Q: What does B3PW91 give for triclinic PtS$_{2}$Cl$_{6}$ (P$\bar{1}$) (under 2 GPa pressure)?
A: The computed electronic band gap is 3.36 eV.

Q: What does r2SCAN meta-GGA give for ZnSb2O6 (C2/m) (at 5 GPa)?
A: The computed lowest direct band-gap energy E$_{dir}$ is 1.653 eV.
Experiment gives ZnSb2O6 (P42/mnm) at ambient pressure a band gap of 3.31 eV (single crystal, 295 K, UV-vis absorption edge).

Q: What does GGA-PBEsol give for monoclinic Ge$_{3}$SiC$_{2}$ (Cm) (under 2.5 GPa pressure)?
A: The near-Fermi-level density of states (DOS, window half-width ≈ 0.2 eV) is 0.119 states/eV per atom.

Task: estimate the SevenNet-l3i5 (machine-learned potential) result for MgLaNi2Ga2 (P-3m1).
Answer: V/N 18.3 Å³ per atom

Q: What does HSE06 hybrid DFT give for rhombohedral CdGd$_{3}$O (R$\bar{3}$m) (uniaxially strained by -1% along [0001])?
A: The net spin moment is 0.00 μB per atom.

Task: estimate the TASK result for Ca2ZrPdO6 (Fm-3m).
Answer: hole effective mass (harmonic mean over directions) 1.894 mₑ

Q: What does OFR2 give for trigonal ScInPbCl$_{6}$ (P312) (uniaxially strained by +1.5% along [0001])?
A: The V/N is 30.4 Å³ per atom.

Task: estimate the GGA-PBEsol result for Cs2AuRhCl6 (Fm-3m).
Answer: V/N 24.9 Å³ per atom

Task: estimate the HSE06 hybrid DFT result for ErPdAs2 (P4/nmm) (on the lattice of UPdAs2).
Answer: near-Fermi-level density of states (DOS, window half-width ≈ 0.2 eV) 1.085 states/eV per atom, spin polarisation in the vicinity of the Fermi level -59.48 % and largest local spin magnetic moment μ$_{spin}$ 2.530 μ_B

Task: estimate the OFR2 result for tetragonal Mo$_{2}$Al$_{3}$ (I4/mmm).
Answer: near-Fermi-level density of states (DOS, window half-width ≈ 0.2 eV) 0.511 states/eV per atom

Task: estimate the SevenNet-0 (machine-learned potential) result for trigonal Cu<sub>2</sub>F<sub>6</sub>U (P321).
Answer: V/N 12.9 Å³ per atom

Task: estimate the HSE06 hybrid DFT result for cubic V$_{3}$CuN (Pm$\bar{3}$m).
Answer: frequency of the lowest Γ-point optical mode (negative values denote imaginary frequencies) 188.2 cm⁻¹

Q: What does r2SCAN meta-GGA give for trigonal AgAlS$_{2}$ (P3m1)?
A: The electron band mass is 0.22 mₑ.

Task: estimate the SevenNet-0 (machine-learned potential) result for Hg2Cd3S4Te (R3m) (+0.75% biaxial strain in the (10-10) plane).
Answer: V/N 28.5 Å³ per atom

Q: What does r2SCAN+D3(BJ) give for rhombohedral TiSn$_{2}$S$_{3}$Se$_{3}$ (R3) (uniaxially strained by -1% along [11$\bar{2}$0])?
A: The computed lowest direct band-gap energy E$_{dir}$ is 0.779 eV.

Task: estimate the PET-OMat-S (machine-learned potential) result for orthorhombic Nb$_{4}$ReMo (Cmmm) (under 4.5 GPa pressure).
Answer: V/N 16.9 Å³ per atom

Q: What does r2SCAN+D3(BJ) give for rhombohedral SnVS$_{4}$ (R3m)?
A: The net spin moment is 0.18 μB per atom.

Task: estimate the WC result for tetragonal Lu$_{2}$BiO$_{2}$ (I4/mmm).
Answer: near-Fermi-level density of states (DOS, window half-width ≈ 0.2 eV) 0.112 states/eV per atom

Task: estimate the HSE06 hybrid DFT result for rhombohedral In$_{6}$PAs$_{5}$ (R3).
Answer: theoretical density 5.423 g/cm3, mean nearest-neighbor separation 2.607 Å, lattice parameter a 7.418 Å, lattice parameter c 21.10 Å and ⟨d$_{NN}$⟩ (In site, 4-fold coordination) 2.628 Å

Task: estimate the WC result for GaBiS4 (Cmmm) (remark: without LO-TO splitting).
Answer: top zone-centre optical mode 293 cm⁻¹

Task: estimate the r2SCAN meta-GGA result for Hg2Cd2SeTe3 (P3m1).
Answer: theoretical density 6.641 g/cm3, mean nearest-neighbor separation 2.781 Å, lattice parameter a 4.577 Å, lattice parameter c 14.99 Å and ⟨d$_{NN}$⟩ (Cd site, 4-fold coordination) 2.828 Å

Q: What does mBJ give for monoclinic Ga$_{2}$AlP$_{3}$ (Cm) (+2% biaxial strain parallel to (010))?
A: The computed electronic band gap is 2.12 eV.

Task: estimate the HLE16 result for monoclinic C$_{2}$H$_{8}$CaN$_{2}$O$_{4}$Te$_{2}$ (P2$_{1}$/c) (under 8 GPa pressure).
Answer: hole effective mass (harmonic mean over directions) 1.953 mₑ

Q: What does r2SCAN meta-GGA give for hexagonal FeMg$_{6}$Ge$_{2}$ (P$\bar{6}$2m) (-4.5% biaxial strain parallel to (11$\bar{2}$0))?
A: The V/N is 17.6 Å³ per atom.